Calculated properties

germanium selenide, atomically thin sheet by GGA-PBE → computed energy band gap 1.2 eV
titanium(III) oxychloride, atomically thin sheet, in-plane strain: -2.4%, biaxial by GGA-PBE → computed energy band gap 0.0 eV
orthorhombic CaMgF₄ (Cmmm, orthorhombic) by GGA-PBEsol → computed energy band gap 6.7 eV
cubic Y₂FeAlO₆ (Fm-3m, cubic) by GGA-PBEsol → computed energy band gap 0.0 eV
GaAl2P2As (P3m1) by revPBE → computed energy band gap 1.6 eV
monoclinic TaWMo₂P₄ (Cm, monoclinic), biaxially strained by +2% in the (100) plane, cell otherwise fixed by GGA-PBE → computed energy band gap 0.0 eV
cubic scandium phosphide (Fm-3m, cubic), in the ScAs lattice by GGA-PBE → computed energy band gap 0.0 eV; vs measured: unstrained ScP (Fm-3m): band gap = 1.1 eV (p to d gap)
rhombohedral PbSiC₂ (R3m, rhombohedral), biaxial ε∥ = -2%, (0001) plane by GGA-PBE → computed energy band gap 0.3 eV
zinc-blende ZnO by HSE06@PBE → computed energy band gap 2.4 eV; vs measured: band gap = 3.27 eV (zinc blende)
lead(II) chloride, atomically thin sheet, in the PbBr₂ lattice by HSE06@PBE → computed energy band gap 3.9 eV
orthorhombic TaNb₅N₆ (Imm2, orthorhombic), uniaxially strained by -3% along [001], zero transverse strain by r²SCAN → computed energy band gap 0.0 eV
trigonal ordered WSe₁.₇₅Te₀.₂₅ (P3m1, trigonal), biaxial ε∥ = -3.6%, (0001) plane by GFN1-xTB (tight binding) → computed energy band gap 0.2 eV
SrMgHfTiO6 (F-43m) by HSEsol → computed energy band gap 3.0 eV
Ni6BSn2 (P-62m) by GGA-PBEsol → computed energy band gap 0.0 eV
sarcopside-type Ni₃P₂O₈ (P2₁/c, monoclinic), 6 GPa by HSE → computed energy band gap 4.9 eV; vs measured: Ni3P2O8 (P21/c) at ambient pressure: band gap = 4.74 eV (powder, diffuse reflectance)
Ag2CdSn (P3m1), +3% biaxial strain in the (10-10) plane by GGA-PBE → computed energy band gap 0.0 eV